DFT results

PET-OMat-S (machine-learned potential) run on tetragonal Sc₂AuAl₄Ge₂ [I4/mmm, No. 139] finished: heat of formation = -0.41 eV/atom
PET-OMat-S (machine-learned potential) run on orthorhombic LaMoAl₄ [Pmma, No. 51] finished: atomic volume = 20.1 Å³ per atom
WC run on AgAuGeO2 [C2/c], on the lattice of AgAuSnO2 finished: electron effective mass m* = 1.38 m₀
SOGGA11 run on CdHg3ZnTe5 [R3m] finished: direction-averaged hole mass m_h (harmonic mean) = 0.146 m₀
PBEsol run on trigonal EuCd₂P₂ [P3̄m1, No. 164] finished: atomic volume = 22.0 Å³ per atom
HSE06 run on TiCoGe [P63mc] finished: density of states within about 0.2 eV of the Fermi energy = 0.604 states/eV per atom, modulus of rigidity (Hill average) = 71.64 GPa, aggregate Young's modulus Y (VRH) = 189.2 GPa, isotropic Poisson ratio (VRH) = 0.321, longitudinal sound speed in the polycrystalline material = 6.102 km/s, isotropic aggregate V_S = 3.135 km/s
AM05+U run on monoclinic CsGdSeS [P2/m, No. 10] finished: maximum site-projected spin moment = 6.885 μ_B
HSE06 run on orthorhombic SrCuO₂, +1.12% shear strain between [001] and [100] finished: theoretical bandgap = 0.00 eV [expt.: SrCuO2 (Cmcm): optical gap = 1.42 eV (roughly, for light polarised along the Cu–O chains, at 300 K, by optical absorption and photoreflectance, on a single crystal)]